| Crystal | Space group | Case | Functional | Cell volume per atom [Å^3/atom] | observed |
|---|---|---|---|---|---|
| marcasite-type RuSb₂ | - | - | PBE | 21.9 | volume = 21.05 Å³/atom (diffraction) |
| rhombohedral ordered CdSe₀.₅Te₀.₅ | R3m | biaxially strained by +2% in the (0001) plane | PBE | 33.7 | - |
| orthorhombic ordered GaAs₀.₇₅P₀.₂₅ | Pmm2 | - | CHGNet 0.3.0 (machine-learned potential) | 22.9 | - |
| tetragonal ordered MgS₀.₅Se₀.₅ | P-4m2 | biaxially strained by -2% in the (001) plane | PBEsol | 24.0 | - |
| monoclinic VTi₃Si₄ | Pm | pressure: 10 GPa | PBEsol | 13.3 | - |
| RhCo | P3m1 | -2.4% biaxial strain in the (0001) plane | MACE-MPA-0 (machine-learned potential) | 12.5 | - |
| HfVCSi | R3m | - | CHGNet 0.3.0 (machine-learned potential) | 13.6 | - |
| rhombohedral Zn₃CaO₄ | R3m | [11-20] axis strained uniaxially by -2.4% | PBEsol | 12.8 | - |
| ZrTiO4 | I-4m2 | -1% biaxial strain in the (001) plane | rigid-ion Morse (force field) | 12.8 | - |
| orthorhombic PtRu₁₁ | Pmm2 | - | SevenNet-l3i5 (machine-learned potential) | 14.1 | - |
| rhombohedral Ge₂Si₃C₃Sn₂ | R3m | biaxially strained by -2% in the (0001) plane | PBEsol | 16.1 | - |
| monoclinic CoIn₂Na₃O₆ | C2/m | - | PBEsol | 11.4 | - |